{"formula": "Au2Ag2In", "sg": "R3m", "case": "neutral silver monovacancy (V_Ag) (next to 9 Ag and 3 In), simulation box of 35 atoms", "xc": "AM05", "remark": "doubtful", "density of states within about 0.4 eV of the Fermi level [states/eV per atom]": 0.327}
{"formula": "Sn5Se6", "sg": "C2/m", "case": "In substituting for Sn (site 3 of 3), 20% In", "xc": "rev-vdW-DF2", "density of states within about 0.4 eV of the Fermi level [states/eV per atom]": 0.380}
{"formula": "Ti4CSb2P", "sg": "P-3m1", "case": "arsenic substituting for antimony (As_Sb), 1-in-8 replacement", "xc": "MGGAC", "density of states within about 0.4 eV of the Fermi level [states/eV per atom]": 0.573}
{"formula": "YOs2Si2", "sg": "I4/mmm", "case": "neutral silicon monovacancy (V_Si), simulation box of 25 atoms", "xc": "r²SCAN", "density of states within about 0.4 eV of the Fermi level [states/eV per atom]": 0.566}
{"formula": "Mg2Pt3Al", "sg": "Cmmm", "case": "Cu substituting for Mg (site 3 of 3), 1 in 12", "xc": "r2SCAN+D3(BJ)", "density of states within about 0.4 eV of the Fermi level [states/eV per atom]": 0.207}
{"formula": "CaAg5F8", "sg": "I-4", "xc": "r²SCAN", "density of states within about 0.4 eV of the Fermi level [states/eV per atom]": 0.477}
{"formula": "LaPdZnGe2", "sg": "I-4m2", "xc": "vdW-DF-cx", "density of states within about 0.4 eV of the Fermi level [states/eV per atom]": 0.266}
{"formula": "Sr3NiIrO6", "sg": "R-3c", "experiment": "ordered moment = 1.5 μB (rhombohedral chain structure (K4CdCl6-type), for Ni, 2 K, neutron powder diffraction)", "xc": "GGA-PBEsol", "remark": "doubtful: the moment doesn't fit the electron count, so bands are partly filled on this k-mesh", "density of states within about 0.4 eV of the Fermi level [states/eV per atom]": 0.585, "spin polarisation near the Fermi level [%]": -4.02, "largest spin moment on one atom [μB]": 1.298}
{"formula": "CuAl2O4 spinel", "case": "chlorine substituting for oxygen (Cl_O), x_Cl = 12.5%", "xc": "r²SCAN", "density of states within about 0.4 eV of the Fermi level [states/eV per atom]": 0.179, "spin polarisation near the Fermi level [%]": -80.88, "net spin moment of the cell [μB]": 1, "largest spin moment on one atom [μB]": 0.458}
{"formula": "A15 V3Ge", "sg": "Pm-3n", "case": "In substituting for V, 1 in 24", "xc": "HSE", "density of states within about 0.4 eV of the Fermi level [states/eV per atom]": 0.581}
{"formula": "Ti2Si3", "sg": "Fmmm", "case": "scandium substituting for titanium (Sc_Ti) (11-fold site), 1-in-12 replacement", "xc": "r²SCAN", "density of states within about 0.4 eV of the Fermi level [states/eV per atom]": 0.344}
{"formula": "Mg3WPt12", "sg": "P4/mmm", "xc": "r2SCAN+rVV10", "density of states within about 0.4 eV of the Fermi level [states/eV per atom]": 0.648}
{"formula": "SrPdNiZn", "sg": "R3m", "case": "neutral palladium antisite on the nickel site (Pd_Ni), simulation box of 32 atoms", "xc": "optPBE-vdW", "density of states within about 0.4 eV of the Fermi level [states/eV per atom]": 0.493}
{"formula": "CaMo6Se8", "sg": "R-3", "xc": "GFN1-xTB (tight binding)", "density of states within about 0.4 eV of the Fermi level [states/eV per atom]": 0.718}
{"formula": "ZrV4Mo", "sg": "F-43m", "case": "chromium substituting for vanadium (Cr_V), 1-in-16 replacement", "xc": "GGA-PBEsol", "density of states within about 0.4 eV of the Fermi level [states/eV per atom]": 1.211}
{"formula": "ScTiSnN", "sg": "P63mc", "case": "neutral titanium antisite on the tin site (Ti_Sn), simulation box of 32 atoms", "xc": "HSE", "density of states within about 0.4 eV of the Fermi level [states/eV per atom]": 0.397}
{"formula": "TaCu3Zn2", "sg": "P4/mmm", "case": "neutral zinc antisite on the copper site (Zn_Cu) (14-fold site), simulation box of 24 atoms", "xc": "SG4", "density of states within about 0.4 eV of the Fermi level [states/eV per atom]": 0.392}
{"formula": "Sr2PdCu3Sn4", "sg": "C222", "xc": "r²SCAN", "density of states within about 0.4 eV of the Fermi level [states/eV per atom]": 0.424}
{"formula": "Sn2GeSi11", "sg": "P1", "case": "indium substituting for tin (In_Sn) (next to 2 Si and 2 Sn), 1-in-4 replacement", "xc": "GGA-PBEsol", "density of states within about 0.4 eV of the Fermi level [states/eV per atom]": 0.092}
{"formula": "Ba2S", "sg": "P4/nmm", "case": "neutral barium monovacancy (V_Ba) (13-fold site), simulation box of 24 atoms", "xc": "GGA-PBEsol", "density of states within about 0.4 eV of the Fermi level [states/eV per atom]": 0.868}
{"formula": "V3Al2C", "sg": "P4132", "case": "B substituting for C, 25% B", "xc": "SOGGA11", "density of states within about 0.4 eV of the Fermi level [states/eV per atom]": 0.542}
{"formula": "LaFe2Si", "sg": "R3m", "case": "neutral Fe vacancy (site 2 of 2), 32-atom cell", "xc": "GGA-PBEsol", "density of states within about 0.4 eV of the Fermi level [states/eV per atom]": 0.933, "spin polarisation near the Fermi level [%]": 3.62, "largest spin moment on one atom [μB]": 1.527}
{"formula": "PtCd4", "sg": "I4/m", "xc": "r2SCAN+D3(BJ)", "density of states within about 0.4 eV of the Fermi level [states/eV per atom]": 0.244}
{"formula": "hexagonal YSi2", "xc": "LDA", "density of states within about 0.4 eV of the Fermi level [states/eV per atom]": 0.534}